Computed values

At the SevenNet-0 (machine-learned potential) level, In4SrY (I-4m2, No. 119) shows a wavenumber of the lowest-lying optical phonon at the Brillouin zone centre (negative if imaginary) of -38.47 1/cm.
In experiments on Au (Fm-3m), the volume is 16.96 Å³/atom (diffraction). At the r²SCAN level, fcc Au shows a volume of 18 Å³/atom.